| crystal | symmetry | case | functional | remark | result | expt. |
|---|---|---|---|---|---|---|
| trigonal Al2Ge2La | P-3m1 | - | MS2 | - | calculated band gap 0.0 eV | band gap 0 eV (a metal, no gap) |
| orthorhombic GeMoSi | Cmmm | (100) slab, 9.3 Å thick | PBEsol | doubtful: it includes the strain energy of another functional's geometry | surface energy 2.1 J/m2 | - |
| Si3N4 (trisilicon tetranitride) | - | thin (0001)-oriented layer, roughly 7 Å in thickness, outermost N sites occupied by P | HSE06@PBE | - | calculated band gap 2.8 eV | - |
| FeSi-type RuSi | P213 | (001) surface, 7.1 Å film | rSCAN | doubtful: it includes the strain energy of another functional's geometry | surface energy 2.3 J/m2 | - |